DFT results

## B2 RuAl in Pm-3m, +2% uniaxial strain along [111]
PBE results
calculated electronic band gap: 0.00 eV
experiment: unstrained RuAl (Pm-3m): band gap 0 eV (metallic, no gap)

## ErNb in P-6m2
revPBE results
DOS near EF (about ±0.2 eV): 3.494 states/eV per atom
mean Fermi velocity ⟨vF⟩: 1.250 10⁵ m/s
spin polarization near the Fermi level: -63.51 %
max. atomic spin moment ms: 2.504 μB